HSE06+D3(BJ) run on γ-InSe in R3m, -3% biaxial strain in the (0001) plane finished: calculated band gap = 1.75 eV [measured: unstrained InSe (rhombohedral, R3m): band gap = 1.32 eV (indirect)]
PBE0 run on HfS2 in R-3m, +0.5% uniaxial strain along [0001] (remark: doubtful: the step to a band edge, which was taken from another method's bands, may not hold here) finished: calculated band gap = 2.70 eV [measured: unstrained HfS2 (P-3m1): band gap = 2.06 eV (20 K, transmittance and thermoreflectance)]
evGW0@r²SCAN run on tetragonal N2 Na1 Ta1 in I-42d, No. 122 finished: calculated band gap = 3.91 eV
WC run on WC-type MoP, biaxially strained by +1% in the (0001) plane finished: calculated band gap = 0.00 eV [measured: unstrained MoP (P-6m2): band gap = 0 eV (a metal, no gap)]
r²SCAN-L run on orthorhombic H1 Rb1 S1 in Cmcm, No. 63, same cell size and shape as KHS finished: calculated band gap = 3.64 eV
DD-RSH-CAM run on rhombohedral Ca1 F6 Ni1 in R-3, No. 148 finished: calculated band gap = 8.19 eV
LDA run on tetragonal Ba1 Ca1 O8 W2 in I-4, No. 82 finished: calculated band gap = 4.30 eV
DSH run on tetragonal Pb1 Sr4 Te5 in I4/m, No. 87 finished: calculated band gap = 2.57 eV
rMGGAC run on monoclinic Ac4 S1 Se3 Te2 in Cm, No. 8, under uniaxial strain of +1% in the [010] direction finished: calculated band gap = 2.71 eV
optPBE-vdW run on YRhSi in P4/nmm finished: calculated band gap = 0.00 eV
SCAN+rVV10 run on NbMnAl2 in Imm2 finished: calculated band gap = 0.32 eV
r²SCAN-L run on tetragonal Al2 Ir1 V1 in P4/mmm, No. 123 finished: calculated band gap = 0.00 eV
HSE06 run on monoclinic Lu1 N6 Y5 in C2/m, No. 12 finished: calculated band gap = 1.08 eV
DD-RSH-CAM run on tetragonal Ac1 Cu1 O1 Te1 in P4/nmm, No. 129 finished: calculated band gap = 2.67 eV
HSE06 run on trigonal Mg1 Se3 Sr2 in P-3m1, No. 164 finished: calculated band gap = 3.10 eV
rVV10+SOC run on cubic Au3 Cr1 in Pm-3m, No. 221 finished: calculated band gap = 0.00 eV
PBEsol run on trigonal C6 Hf1 Si2 Ti3 in P3m1, No. 156, biaxially strained by +0.75% in the (0001) plane finished: calculated band gap = 0.78 eV
HSE06 run on monoclinic Cd1 Cu1 La2 in Pm, No. 6, same cell size and shape as La2AuCu finished: calculated band gap = 0.00 eV
PBEsol run on orthorhombic In2 Rh1 Y1 in Cmcm, No. 63, biaxially strained by +1.6% in the (100) plane finished: calculated band gap = 0.00 eV
HSE06 run on tetragonal Co2 Ge2 La1 in I4/mmm, No. 139, same cell size and shape as LaAu2Ge2 finished: calculated band gap = 0.00 eV
SCAN+rVV10 run on moganite (SiO2) in C2/c, No. 15 finished: calculated band gap = 6.59 eV [measured: SiO2 (α-quartz, P3121): band gap = 8.9 eV]
HSE06 run on Al3P2As in P3m1, +1.5% uniaxial strain along [1-100], other dimensions held finished: calculated band gap = 2.03 eV
LDA (VWN) run on 2H delafossite CuAlO2, under an applied pressure of 12 GPa finished: calculated band gap = 2.18 eV
WC run on rhombohedral Al1 O3 Sc1 in R-3c, No. 167 finished: calculated band gap = 3.99 eV
PBEsol run on monoclinic At1 S1 Sb1 in P2_1/m, No. 11 finished: calculated band gap = 0.93 eV
HSE06 run on tetragonal Ag2 Be1 S4 Si1 in I-4, No. 82 finished: calculated band gap = 3.39 eV
r²SCAN+D3(BJ)-ATM run on LN-type ZnSnO3, under uniaxial strain of +2.25% in the [0001] direction finished: calculated band gap = 1.94 eV [measured: unstrained ZnSnO3 (R3c): band gap = 3.4 eV]
rVV10 run on BiBr3 in C2/m, +0.5% biaxial strain in the (001) plane finished: calculated band gap = 2.43 eV
WC run on K2NaPO4 in I-4 finished: calculated band gap = 4.20 eV
PBEsol run on rhombohedral Ca1 Cl6 Li2 Mg1 in R3, No. 146 finished: calculated band gap = 5.62 eV
PBEsol+DMFT run on cubic Al1 Ir1 Mg1 Ti1 in F-43m, No. 216 finished: calculated band gap = 0.86 eV
rSCAN run on tetragonal Br1 Cd1 I2 K1 in P4/mmm, No. 123 finished: calculated band gap = 0.43 eV